breithauptite (nickel antimonide), [0001] axis strained uniaxially by -3%
functional: SevenNet-l3i5 (machine-learned potential)
volume: 17.3 Å³ per atom
measured: unstrained NiSb (P63/mmc): volume 17.28 Å³/atom (diffraction)

wurtzite beryllia
functional: LDA
volume: 6.6 Å³ per atom
measured: volume 6.90 Å³/atom (diffraction)

zinc-blende cadmium selenide [No. 216], under an applied pressure of 4 GPa
functional: Stillinger-Weber (force field)
volume: 25.9 Å³ per atom
measured: CdSe (P63mc) at ambient pressure: volume 28.05 Å³/atom (diffraction)

γ-MoC [P-6m2]
functional: r²SCAN
volume: 10.3 Å³ per atom

antifluorite lithium sulphide, [111] axis strained uniaxially by -1%
functional: GGA-PBEsol
remark: doubtful
volume: 15.0 Å³ per atom
measured: unstrained Li2S (Fm-3m): volume 15.62 Å³/atom (diffraction)

rock-salt cesium chloride
functional: GGA-PBEsol
volume: 41.1 Å³ per atom
measured: volume 43.24 Å³/atom (diffraction)

Lu (lutetium) [No. 194]
functional: optB88-vdW
volume: 28.0 Å³ per atom
measured: volume 29.69 Å³/atom (diffraction)

B2 MoW
functional: r²SCAN
volume: 15.8 Å³ per atom

AgNZn [No. 216]
functional: GGA-PBEsol
volume: 13.1 Å³ per atom

AlAsInP [No. 156]
functional: PBE+D3(BJ)
volume: 24.3 Å³ per atom

Mg2Si [Fm-3m], -1.2% uniaxial strain along [111]
functional: r²SCAN
volume: 20.9 Å³ per atom
measured: unstrained Mg2Si (Fm-3m): volume 21.22 Å³/atom (diffraction)

cubic barium fluoride
functional: WC
volume: 19.6 Å³ per atom
measured: volume 19.86 Å³/atom (diffraction)

B2 RuSc
functional: GGA-PBEsol
volume: 15.9 Å³ per atom
measured: volume 16.43 Å³/atom (diffraction)

hexagonal close-packed zinc, under an applied pressure of 4 GPa
functional: GGA-PBE
volume: 14.5 Å³ per atom
measured: Zn (P63/mmc) at ambient pressure: volume 15.21 Å³/atom (diffraction)

zircon lutetium orthovanadate, under an applied pressure of 6 GPa
functional: LDA
volume: 11.8 Å³ per atom
measured: LuVO4 (I41/amd) at ambient pressure: volume 12.80 Å³/atom (298 K, diffraction)

Li3Si [No. 221]
functional: AM05
volume: 15.1 Å³ per atom